WPtSe₄ (No. 10) | rVV10 | DOS within ~0.2 eV of E_F: 0.558 states/eV per atom
IrNiSi (No. 216) | MACE-MPA-0 (machine-learned potential) | formation energy from the elements: 0.05 eV/atom
wurtzite AlAs (No. 186), +3% equibiaxial strain in (0001) | LDA (remark: doubtful) | mean clamped-ion dielectric constant: 9.772; vs expt.: unstrained AlAs (F-43m): electronic permittivity 8.5
NdAlGe (I41md) | PBE | formation energy from the elements: -0.65 eV/atom
Au9HgSn2 (C2) | r2SCAN | mean atomic volume: 18.8 Å3/atom
Ba₂SnTiO₆ (No. 123), at a pressure of 2 GPa | HSE06 | calculated smallest direct gap: 3.450 eV
CdHgZnTe₃ (No. 156) | PET-OMat-S (machine-learned potential) (remark: without LO-TO splitting) | highest optical phonon frequency at Γ: 166 1/cm
SiV₂MoO₁₀, freestanding sheet, uniaxial strain ε_yy = +1.5%, y in-plane and ⊥ shortest lattice vector | PBEsol | calculated band gap: 1.95 eV
InCu₇O₄ (No. 12) | r2SCAN | cell parameter a: 6.343 Å | b: 5.974 Å | length of lattice vector c: 9.093 Å | calculated density: 6.103 g/cm^3 | ⟨d_NN⟩: 1.885 Å | conventional unit-cell parameter β: 99.96 °
ZrWO5 (I4mm) | MACE-MPA-0 (machine-learned potential) | mean atomic volume: 20.1 Å3/atom
TiYAl₂O₆ (No. 155) | PBEsol | formation energy from the elements: -3.09 eV/atom
ordered CsBr₀.₅Cl₀.₅ (No. 123) | optB88-vdW | formation energy from the elements: -2.18 eV/atom
TiSiC₂ (No. 156) | PET-OMat-S (machine-learned potential) | formation energy from the elements: -0.14 eV/atom
W₃Mo₂CrN₆ (No. 12), +2.4% equibiaxial strain in (001) | PBE | mean atomic volume: 10.3 Å3/atom
PbS (No. 225), cell parameters taken from BaS | PBEsol | calculated band gap: 0.85 eV; vs expt.: unstrained PbS (NaCl type, Fm-3m): band gap 0.42 eV (300 K, direct)
WTiO₄ (No. 65), uniaxial strain ∥ [001]: +1.2% | PBE | longest O bond length in the first coordination shell: 2.038 Å | average lateral strain: -0.368 %
PbCdSSe (No. 160), +1% equibiaxial strain in (112̄0) | HSE06@PBE | calculated smallest direct gap: 1.444 eV
Fe₄PtNi₃ (No. 65), under uniaxial strain of +2% in the [010] direction, other dimensions fixed | MACE-MPA-0 (machine-learned potential) | strain energy per atom: 4.250 meV per atom | σ_uniaxial (tensile > 0): 5.466 GPa
Ti₃Nb₂WN₆ (No. 65) | PBEsol | formation energy from the elements: -1.39 eV/atom
ZnF2 (Fm-3m) | PBEsol | mean atomic volume: 10.5 Å3/atom; vs expt.: ZnF2 (P42/mnm): volume 11.55 Å³/atom (diffraction)
Mn2Fe3Co3 (Pmm2), +3.6% uniaxial strain along [100] | PBEsol (remark: doubtful) | mean atomic volume: 10.2 Å3/atom
GaTe, freestanding sheet | PBEsol | CBM effective mass: 0.27 m₀
B2 CoAl | MACE-MPA-0 (machine-learned potential) | arithmetic mean of the Voigt and Reuss shear moduli: 116.0 GPa | aggregate Young's modulus Y (VRH): 289.1 GPa | C11: 307.1 GPa | C12: 130.9 GPa | C44: 139.5 GPa | Poisson's ratio (Hill): 0.246; vs expt.: Young's modulus 294 GPa (B2)
ordered WSe₀.₂₅Te₁.₇₅ (No. 156) | LDA (remark: doubtful) | CBM effective mass: 0.45 m₀
AuMnSb (No. 216) | PBE (remark: not the ground state) | calculated density: 9.263 g/cm^3 | ⟨d_NN⟩: 2.792 Å | cell parameter a: 6.447 Å | ⟨d_NN⟩ (Sb site, 4-fold coordination): 2.792 Å; vs expt.: a = 6.373 Å (AgAsMg type, 298 K, stoichiometric, annealed 100 h at 500 C, slow cooled, X-ray diffraction)
Cu₄O₃ (No. 141), -3% equibiaxial strain in (001) | WC | DOS within ~0.4 eV of E_F: 0.503 states/eV per atom | highest spin moment of any atom: 0.003 μB; vs expt.: unstrained Cu4O3 (I41/amd): ordered moment 0.46 μB (single crystal, for Cu, single-crystal neutron diffraction)
HfSi₂CGe₂ (No. 8) | PET-OMAD-S (machine-learned potential) | formation energy from the elements: 0.14 eV/atom
ordered KCl₀.₅Br₀.₅ (No. 166), +0.5% equibiaxial strain in (0001) | r2SCAN | lattice strain perpendicular to the (0001) planes: -0.544 %
MnIr3 (Cmcm), -2% biaxial strain in the (001) plane | PET-OMat-S (machine-learned potential) | strain energy per atom: 18.76 meV per atom | average in-plane normal stress (+ tensile, − compressive): -11.47 GPa
Mg3S2Se (P-3m1), +2% biaxial strain in the (11-20) plane | LDA | strain energy per atom: 7.079 meV per atom | average in-plane normal stress (+ tensile, − compressive): 3.141 GPa
Si₅C₃Ge₂ (No. 119) | PBEsol | DOS within ~0.2 eV of E_F: 0.235 states/eV per atom
ordered Na₀.₅Li₀.₅Cl (No. 123) | WC | C33: 59.49 GPa | C44: 15.08 GPa | Poisson's ratio (Hill): 0.246 | longitudinal acoustic velocity (polycrystalline average): 4.991 km s⁻¹ | polycrystalline shear wave velocity: 2.896 km s⁻¹ | θ_D^el: 353.8 K